copper metaborate CuB2O4 was studied in PBE0 (remark: of the electrons alone, at long wavelengths), where its index of refraction (n) equals 1.77 and its optical birefringence equals 0.0209. Experimentally, it has a refractive index of 1.75 (at 589 nm) and a size of the birefringence of 0.0031 (at 800 nm, 293 K, static birefringence at the 1.55 eV probe energy).
Within r2SCANh, barium zinc diphosphate (P-1) (remark: of the electrons alone, at long wavelengths) is found to have an index of refraction (n) of 1.66 and an optical birefringence of 0.0453.
NaBa4Sb3O12 (Im-3m) was studied in HSE06 (remark: of the electrons alone, at long wavelengths), where its index of refraction (n) equals 1.95 and its optical birefringence equals 0.000.
Within HSE06, fluorite-type strontium dichloride (Fm-3m) (at the r2SCAN+rVV10 geometry) (remark: on the structure from r²SCAN+rVV10, of the electrons alone, at long wavelengths) is found to have an index of refraction (n) of 1.66 and an optical birefringence of 0.000. Experiment gives it a refractive index of 1.65 (at 589 nm).
orthorhombic LaGaO3 (Pnma) was studied in revPBE (remark: of the electrons alone, at long wavelengths), where its index of refraction (n) equals 2.25 and its optical birefringence equals 0.0284.
fergusonite lanthanum orthoniobate was studied in BLYP (remark: of the electrons alone, at long wavelengths), where its index of refraction (n) equals 2.11 and its optical birefringence equals 0.0576. Experiment gives it a refractive index of 2.2 (at 589 nm, greatest principal value).
Within r²SCAN, chalcopyrite-type zinc tin diphosphide (remark: of the electrons alone, at long wavelengths) is found to have an index of refraction (n) of 3.25 and an optical birefringence of 0.00395.
Li2SO4·H2O (P21) was studied in r2SCAN+D3 (remark: of the electrons alone, at long wavelengths), where its index of refraction (n) equals 1.49 and its optical birefringence equals 0.0343. As measured, it has a refractive index of 1.4765 (at 589 nm, middle principal value) and a size of the birefringence of 0.025 (single crystal, at 532 nm).
Within LDA, Li2GeO3 (Cmc21) (remark: of the electrons alone, at long wavelengths) is found to have an index of refraction (n) of 1.76 and an optical birefringence of 0.0418. As measured, it has a refractive index of 1.7 (at 589 nm).
gadolinium calcium oxoborate (Cm) was studied in HSE06 (remark: of the electrons alone, at long wavelengths), where its index of refraction (n) equals 1.70 and its optical birefringence equals 0.0352. In experiments on it, the size of the birefringence is 0.033 (single crystal, at 1064 nm).
triclinic thallium antimony disulfide (at the r2SCAN+rVV10 geometry) was studied in r2SCAN+rVV10 with independent particles and HSE06's gap (remark: at long wavelengths), where its index of refraction (n) equals 3.06 and its optical birefringence equals 0.488.
Y3Fe5O12 (Ia-3d) (on the r2SCAN+U structure) was studied in PBEsol (remark: on the structure from r²SCAN+U, of the electrons alone, at long wavelengths), where its index of refraction (n) equals 3.16 and its optical birefringence equals 0.000. In the lab, it shows a refractive index of 2.22 (single crystal, at 1153 nm).
green phase BaTm2CuO5 was studied in B3LYP (remark: of the electrons alone, at long wavelengths), where its index of refraction (n) equals 2.05 and its optical birefringence equals 0.0730.
trirutile zinc tantalate was studied in LDA (remark: of the electrons alone, at long wavelengths), where its index of refraction (n) equals 2.38 and its optical birefringence equals 0.0821.
Within HSE06, trimagnesium diborate (Pnnm) (remark: of the electrons alone, at long wavelengths) is found to have an index of refraction (n) of 1.64 and an optical birefringence of 0.0204. Experiment gives it a refractive index of 1.6527 (at 589 nm, least principal value, 298 K).
Within revPBE, (NH4)6Sb4(SO4)3F12 (P3) (remark: it relaxed far from the starting structure; of the electrons alone, at long wavelengths) is found to have an index of refraction (n) of 1.47 and an optical birefringence of 0.0177.
beta-gallia (C2/m) (using the r²SCAN-relaxed structure) was studied in PBEsol (remark: on the structure from r²SCAN, of the electrons alone, at long wavelengths), where its index of refraction (n) equals 2.04 and its optical birefringence equals 0.0274. When Ga2O3 (C2/m) is measured, the refractive index is 1.95 (β, at 800 nm, approximate, anisotropy very small).
yttrium gallium garnet (YGG) was studied in BLYP (remark: of the electrons alone, at long wavelengths), where its index of refraction (n) equals 2.03 and its optical birefringence equals 0.000. Measurements on it find a refractive index of 1.93 (single crystal, at 633 nm).
Within RPBE, rhombohedral dibismuth tritelluride (remark: it relaxed far from the starting structure; of the electrons alone, at long wavelengths) is found to have an index of refraction (n) of 3.82 and an optical birefringence of 2.39. Measurements on Bi2Te3 (R-3m) find a refractive index of 9.2 (single crystal, at 11000 nm, 118 K, infrared).
Within HSEsol, Ba1 Gd2 O5 Zn1 (Pnma) (remark: of the electrons alone, at long wavelengths) is found to have an index of refraction (n) of 2.04 and an optical birefringence of 0.0218.
Within LDA, rutile zinc(II) fluoride (remark: of the electrons alone, at long wavelengths) is found to have an index of refraction (n) of 1.62 and an optical birefringence of 0.0346. As measured, ZnF2 (P42/mnm) has a refractive index of 1.497 (rutile, single crystal).
perovskite potassium trifluorocobaltate(II) (using the r2SCAN+U-optimized structure) was studied in HSE06 (remark: on the structure from r²SCAN+U, of the electrons alone, at long wavelengths), where its index of refraction (n) equals 1.50 and its optical birefringence equals 0.000. As measured, it has a refractive index of 1.468 (powder, at 589 nm, grain immersion).
diopside (calcium magnesium disilicate) (C2/c) was studied in LDA (remark: of the electrons alone, at long wavelengths), where its index of refraction (n) equals 1.75 and its optical birefringence equals 0.0413. As measured, CaMgSi2O6 (C2/c) has a refractive index of 1.695 (powder, white light) and a size of the birefringence of 0.029 (diopside, at 589 nm).
trisodium hexafluoroaluminate (P21/c) was studied in HSEsol (remark: of the electrons alone, at long wavelengths), where its index of refraction (n) equals 1.35 and its optical birefringence equals 0.00162. Experiment gives it a refractive index of 1.3389 (cryolite, at 589 nm, anisotropic crystal) and a size of the birefringence of 0.001 (cryolite, monoclinic, at 589 nm, maximum birefringence).